C₁₆H₁₁F₃O (space group P1̄, no. 2) by r2SCAN+rVV10 -> volume 9.6 Å³ per atom
CoFeLiO₄ (space group Imma, no. 74) by r2SCAN+U -> volume 9.2 Å³ per atom
C₁₈H₁₀F₂N₂O₄ (space group P2₁/c, no. 14) by r2SCAN+rVV10 -> volume 9.6 Å³ per atom; vs lab value: volume = 10.41 Å³/atom (293 K, diffraction)
CoIn₂Sc₃Y₃ (space group P6̄2m, no. 189) by DFT-r2SCAN -> volume 25.0 Å³ per atom
Cs₂F₆NdRb (space group P2₁/c, no. 14) by DFT-r2SCAN -> volume 23.5 Å³ per atom
Au₃InMg₄Sr₂ (space group P4̄m2, no. 115) by DFT-r2SCAN -> volume 24.6 Å³ per atom
Pa₈S₁₇Zr (space group C2/m, no. 12) by DFT-r2SCAN -> volume 22.9 Å³ per atom
AsPRu₂Sr (space group I4mm, no. 107) by DFT-r2SCAN -> volume 19.1 Å³ per atom